DFT results

Compound; Space group; Functional; Remark; Result; expt.
EuMnSb2; I4/mmm, no. 139; PW91; not the ground state; highest spin magnetic moment among all atomic sites 6.687 μ_B; -
anti-NiAs-type niobium nitride; -; r²SCAN; -; bulk modulus B 323 GPa; NbN (hexagonal epsilon, P63/mmc): bulk modulus = 373 GPa (ceramic, 300 K, ultrasonic measurements)